Q: What does r²SCAN give for AgTeS [P213]?
A: The crystal density is 6.13 g/cc, the E_hull (compound itself excluded from the hull) is 47 meV atom⁻¹, the cohesive energy of the solid is 2.73 eV per atom and the DOS at EF is 0.57 per eV per atom.

Task: estimate the r²SCAN+rVV10 result for PtSnS (platinum tin sulfide) [No. 198].
Answer: crystal density 9.93 g/cc, E_hull (compound itself excluded from the hull) -115 meV atom⁻¹ and cohesive energy of the solid 4.90 eV per atom
Measurements on PtSnS (orthorhombic) find a density of 10.06 g/cm³ (X-ray density).

Q: What does r²SCAN give for Pu2C3-type Y2C3?
A: The net magnetic moment μ is 0.00 μ_B/atom.

Task: estimate the r²SCAN+D4 result for AuSeCl [P21/c].
Answer: net magnetic moment μ 0.00 μ_B/atom

Q: What does HSE give for ilmenite SnCdO3 [No. 148]?
A: The computed VBM–CBM gap is 2.84 eV.
Experimentally, it has a band gap of 3.07 eV (ilmenite).

Q: What does r²SCAN+rVV10 give for LiCuS (lithium copper sulfide) [No. 194]?
A: The net magnetic moment μ is 0.00 μ_B/atom.

Task: estimate the r²SCAN result for K3Be2ZnSb3 (potassium beryllium zinc antimonide) [No. 187].
Answer: ΔEf -0.39 eV per atom

Task: estimate the r²SCAN+rVV10 result for BaGeP2S6 [No. 7].
Answer: static relative permittivity 10.0

Task: estimate the linear response in PBEsol result for ScHfN2 [R-3m].
Answer: electron-phonon coupling constant λ 0.41

Q: What does G₀W₀@r²SCAN (with r²SCAN's spin-orbit coupling added) give for BaSrTi2O6 (barium strontium titanium oxide) [No. 160]?
A: The computed Eg^dir (G0W0+SOC) is 4.01 eV and the computed energy difference between the lowest direct and fundamental quasiparticle gaps (G₀W₀ including spin–orbit coupling) is 0.00 eV.

Task: estimate the r²SCAN result for BaAg2P2 (barium silver phosphide) [No. 139].
Answer: net magnetic moment μ 0.00 μ_B/atom

Q: What does r²SCAN give for ZrNiSi3 (zirconium nickel silicide) [No. 65]?
A: The V/N is 14.9 A^3/atom.

Q: What does GGA-PBEsol give for TiMo2C2 (titanium molybdenum carbide) [No. 164]?
A: The V/N is 11.2 A^3/atom.

Task: estimate the r²SCAN+rVV10 result for Ba2AsCl [No. 166].
Answer: computed VBM–CBM gap 1.39 eV

Q: What does r²SCAN give for Zr4BN3 [No. 221]?
A: The lowest principal value of ρe-ph at 300 K from the r2SCAN functional is 23.51 μΩ cm, the r2SCAN electrical resistivity anisotropy ratio (max/min) is 1, the r2SCAN electron-phonon resistivity at 77 K in the Ziman approximation is 2.20 μΩ cm, the relative temperature coefficient of the electron-phonon resistivity, d(ln ρ)/dT, at 300 K is 0.44 % per K, the Drude momentum relaxation time at T = 300 K calculated with r²SCAN is 7.2 fs and the plasma energy ħω_p (r2SCAN) is 5.38 eV.

Task: estimate the r²SCAN+rVV10 result for P4O7S [No. 26].
Answer: V/N 13.9 A^3/atom

Q: What does GGA-PBEsol give for BaCaC2O6 [No. 148] (window: 120 400)?
A: The Raman shift of the strongest line from 120 to 400 cm⁻¹ is 251 cm-1, the absolute Raman efficiency of the dominant line in the 120–400 cm⁻¹ window is 62.2 10⁻⁹ per cm and steradian, the total Raman efficiency S_tot in the 120–400 cm⁻¹ window without LO lines is 62.2 10⁻⁹ per cm and steradian, the fraction of the full spectrum's integrated Raman intensity due to the strongest line from 120 to 400 cm⁻¹ is 34 % and the ω_max(Γ) without LO-TO splitting is 1429 cm-1.
In the lab, BaCaC2O6 (P21/m) shows a highest zone-centre phonon of 1511 cm⁻¹ (295 K, Raman scattering).

Q: What does anisotropic Eliashberg theory in PBEsol give for MoP (molybdenum phosphide) [No. 109]?
A: The Tc (aniso. Eliashberg) is 3.7 K.

Task: estimate the HSE result for MgAl2F8 (magnesium aluminum fluoride) [No. 21].
Answer: computed VBM–CBM gap 9.34 eV

Q: What does r²SCAN+rVV10 give for K3Sn3Sb2As [Cmc21]?
A: The ΔEf is -0.45 eV per atom.

Q: What does r²SCAN give for Rb2LiLaF6 [Fm-3m] (remark: without LO-TO splitting)?
A: The highest Γ-point phonon frequency is 474 cm-1.

Q: What does r²SCAN+D4 give for cubic antiperovskite Li3HS?
A: The V/N is 10.8 A^3/atom.

Q: What does r²SCAN give for SrPd2P2 (strontium palladium phosphide) [No. 139]?
A: The solar absorptivity of a planar surface is 51 %, the −ε1/ε2 at 532 nm is 0.02, the R(532 nm) is 38 %, the light transmittance τv of a layer of thickness 10 nm under daylight illumination is 41 % and the variation of reflectance R with polarisation at 532 nm is 35 points.

Q: What does an independent-particle absorption spectrum (r²SCAN+rVV10, shifted to G0W0's gap) give for ZrMgBr4Cl2 [No. 5]?
A: The Δn at 230 nm is 0.309, the optical constant n at 230 nm is 2.61 and the computed absorption onset offset E_onset − Eg is 0.07 eV.